DFT results

Q: What does r²SCAN+rVV10 give for InSnBSe$_{5}$ (R3m, #160)?
A: The mass per unit volume is 5.62 g cm⁻³, the ΔE vs. competing phases is 157 meV atom⁻¹ and the cohesive energy of the solid is 3.52 eV atom⁻¹.

Q: What does r²SCAN give for ZnBeSe$_{2}$ (Pna2$_{1}$, #33)?
A: The K$_{0}$ is 72 GPa.

Task: estimate the r²SCAN+rVV10 result for MgSc$_{2}$WTe$_{6}$ (P1, #1).
Answer: mass per unit volume 6.15 g cm⁻³, cohesive energy of the solid 4.29 eV atom⁻¹ and Fermi-level density of states 0.14 per eV per atom

Q: What does r²SCAN+DMFT at 600 K with a fixed double counting give for FeCo$_{3}$Ni$_{2}$ (P$\bar{6}$2m, #189) (double counting: fixed, bands: r2scan, kelvin: 600)?
A: The magnetic-ion character at the poorer band edge in DMFT, set to 0 if gapless or if a wide band determines the gap is 0.00 %.

Q: What does r²SCAN give for Co$_{6}$B (P2$_{1}$/m, #11) (remark: the magnetic order is undecided)?
A: The maximum on-site magnetic moment is 2.07 μB, the magnetization is 1.63 T, the abs((N_↑ − N_↓)/(N_↑ + N_↓)) at E$_{F}$ is 66 % and the energy change from FM to the most stable non-FM ordering is 0.0 meV per magnetic atom.

Q: What does r²SCAN give for Ta$_{2}$Co$_{3}$Ni(20$\bar{2}$5) surface (R$\bar{3}$m, #166)?
A: The surface formation energy is 2.9 J/m2.

Task: estimate the r²SCAN result for a (310) slab of TiO$_{2}$ (titania) (I$\bar{4}$2d, #122).
Answer: surface formation energy 1.1 J/m2
As measured, TiO2 (rutile, P42/mnm) has a mean surface energy of 2.2 J/m² (surface enthalpy).

Q: What does a learned potential, on a structure that the potential relaxed and DFT didn't give for LiAlB$_{4}$C$_{4}$ (R3m, #160)?
A: The mean atomic volume of the structure optimised with a machine-learned potential and not with DFT is 9.43 Å3/atom, the MLIP formation energy (MLIP-relaxed structure, no DFT relaxation) is -0.181 eV atom⁻¹ and the ML-potential decomposition energy (negative if stable, structure relaxed by the potential and not by DFT) is 64 meV atom⁻¹.

Q: What does r²SCAN give for Sc2GaN3 (R3m)?
A: The net magnetization is 0.0 μB/atom.

Task: estimate the r²SCAN+rVV10 result for YMoSbO$_{7}$ (P$\bar{1}$, #2).
Answer: net magnetization 0.0 μB/atom

Q: What does r²SCAN+rVV10 give for wurtzite cadmium telluride(10$\bar{1}$0) surface (P6$_{3}$mc, #186)?
A: The surface formation energy is 0.3 J/m2.

Q: What does r²SCAN give for Ta11Te4 (P2/m) (no spin)?
A: The mass per unit volume is 11.61 g cm⁻³, the cohesive energy of the solid is 6.58 eV atom⁻¹ and the Fermi-level density of states is 0.713 per eV per atom.

Task: estimate the r²SCAN result for B$_{2}$CO (Amm2, #38).
Answer: ΔE$_{f}$ -1.0 eV atom⁻¹

Task: estimate the r²SCAN result for CaGePN$_{3}$ (Cmc2$_{1}$, #36).
Answer: ΔE$_{f}$ -0.8 eV atom⁻¹

Q: What does BEEF-vdW give for SrLa$_{2}$NiTe$_{5}$ (Cm, #8) (compare: mixture)?
A: The DFT formation energy E$_{form}$ (BEEF-vdW) is -1.223 eV atom⁻¹, the σ(ΔE$_{f}$) over the BEEF-vdW ensemble is 0.105 eV atom⁻¹, the spread in the energy relative to the mixture of competing phases is 16 meV atom⁻¹ and the fraction of ensemble samples in which its formation from the competing phases is energetically favourable is 0.00 %.

Q: What does r²SCAN+DMFT at 600 K with a fixed double counting, paramagnetic give for Ta$_{12}$CrAl$_{5}$C$_{6}$ (P$\bar{6}$2m, #189) (double counting: fixed, bands: r2scan, kelvin: 600)?
A: The paramagnetic DMFT band gap is 0.0 eV, the DMFT quasiparticle mass enhancement m*/m$_{b}$ is 1.41, the γ$_{DMFT}$ per f.u. is 38.6 mJ/(mol K²), the long-time local moment from DMFT is 1.33 μB and the instantaneous on-site magnetic moment m$_{inst}$ (DMFT) is 2.46 μB.

Task: estimate the r²SCAN result for CrIr (P$\bar{6}$m2, #187).
Answer: mass per unit volume 14.76 g cm⁻³, ΔE vs. competing phases 108 meV atom⁻¹, cohesive energy of the solid 5.45 eV atom⁻¹ and Fermi-level density of states 0.78 per eV per atom

Q: What does HSE06+D3 give for RhVS$_{4}$ (Pnma, #62)?
A: The calculated E$_{g}$ is 0.7 eV.

Q: What does r²SCAN give for Ba3RhSe5 (P4/mbm)?
A: The V/N is 30 Å3/atom.

Task: estimate the r²SCAN+U result for Cr2GeO5 (P41).
Answer: mass per unit volume 5.09 g cm⁻³ and ΔE vs. competing phases 42 meV atom⁻¹

Task: estimate the r²SCAN+U result for orthorhombic gadolinium manganite.
Answer: V/N 12 Å3/atom
Measurements on it find a volume of 11.59 Å³/atom (diffraction).

Task: estimate the r²SCAN result for Li$_{4}$Pm$_{2}$TlAl(01$\bar{1}$8) surface (R$\bar{3}$m, #166).
Answer: surface formation energy 0.9 J/m2

Task: estimate the r²SCAN+rVV10 result for NiAuO$_{2}$(NO$_{3}$) (P6$_{3}$/m, #176).
Answer: maximum on-site magnetic moment 1.68 μB, magnetization 0.00 T and energy change from FM to the most stable non-FM ordering -31 meV per magnetic atom

Task: estimate the r²SCAN+U result for La$_{3}$TiO$_{6}$ (F$\bar{4}$3m, #216).
Answer: V/N 20 Å3/atom